First-principles data

Cr2FeRuN in P4/mmm, tetragonal, under an applied pressure of 1.5 GPa / PBEsol / lattice constant a: 3.759 Å / lattice constant c: 3.663 Å / density: 8.820 g/cm³ / mean distance to the nearest neighbour: 2.009 Å / shortest distance from N to its first shell of neighbours: 1.832 Å / longest distance from N to its first shell of neighbours: 1.879 Å
Ta2NbCo9 in P4/mmm, tetragonal, under an applied pressure of 5 GPa / PBE / lattice constant a: 3.608 Å / lattice constant c: 10.82 Å / density: 11.61 g/cm³ / mean distance to the nearest neighbour: 2.550 Å / shortest distance from Nb to its first shell of neighbours: 2.549 Å / longest distance from Nb to its first shell of neighbours: 2.551 Å
MnP-type PtGe in Pnma, orthorhombic, +0.8% equibiaxial strain in (001) / r²SCAN / lattice constant a: 5.823 Å / lattice constant b: 3.747 Å / lattice constant c: 6.064 Å / density: 13.44 g/cm³ / mean distance to the nearest neighbour: 2.487 Å / shortest distance from Ge to its first shell of neighbours: 2.487 Å; vs expt.: PtGe (Pnma): a = 5.732, b = 3.701, c = 6.088 Å (diffraction, on the paper's own axes)
TaW in Cmme, orthorhombic, -0.5% equibiaxial strain in (100) / r²SCAN / lattice constant a: 3.243 Å / lattice constant b: 4.597 Å / lattice constant c: 9.024 Å / density: 18.01 g/cm³ / mean distance to the nearest neighbour: 2.738 Å / shortest distance from Ta to its first shell of neighbours: 2.777 Å
Pt2NiCu9 in P4/mmm, tetragonal, -1% equibiaxial strain in (110) / LDA / lattice constant a: 3.612 Å / lattice constant c: 10.57 Å / density: 12.29 g/cm³ / mean distance to the nearest neighbour: 2.486 Å / shortest distance from Ni to its first shell of neighbours: 2.446 Å / longest distance from Ni to its first shell of neighbours: 2.581 Å
ZrSe2 in P42/nmc / PBEsol / lattice constant a: 4.595 Å / lattice constant c: 6.618 Å / density: 5.923 g/cm³ / mean distance to the nearest neighbour: 2.674 Å; vs expt.: ZrSe2 (hexagonal, P-3m1): density = 5.48 g/cm³
LaMn5Co2O12 in C2/m, monoclinic / PBE+U / lattice constant a: 10.61 Å / lattice constant b: 7.445 Å / lattice constant c: 7.515 Å / β of the conventional cell: 134.6 °
PrYCo2Si2 in P6_3/mmc, hexagonal / PBE / lattice constant a: 3.968 Å / lattice constant c: 16.65 Å
Ni3Pd3Al2 in R3m, rhombohedral, under an applied pressure of 20 GPa / PBEsol / lattice constant a: 4.040 Å / lattice constant c: 19.90 Å / density: 9.727 g/cm³ / mean distance to the nearest neighbour: 2.413 Å / mean distance from the Pd site to its 14 nearest neighbours: 2.653 Å
ZrSn3S8 in R-3m, rhombohedral / PBEsol / lattice constant a: 7.327 Å / lattice constant c: 17.91 Å / density: 4.212 g/cm³ / mean distance to the nearest neighbour: 2.571 Å / shortest distance from Zr to its first shell of neighbours: 2.575 Å / longest distance from Zr to its first shell of neighbours: 2.575 Å
Ta2Nb2AsP3 in C2, monoclinic, -2% [010] uniaxial strain / PBEsol / lattice constant a: 4.759 Å / lattice constant b: 11.14 Å / lattice constant c: 4.759 Å / density: 9.423 g/cm³ / mean distance to the nearest neighbour: 2.515 Å / shortest distance from P to its first shell of neighbours: 2.494 Å
CaCu2O2 in I4_1/amd, tetragonal / PBE / lattice constant a: 5.338 Å / lattice constant c: 9.504 Å / density: 4.885 g/cm³ / mean distance to the nearest neighbour: 1.941 Å / shortest distance from Cu to its first shell of neighbours: 1.859 Å / longest distance from Cu to its first shell of neighbours: 1.859 Å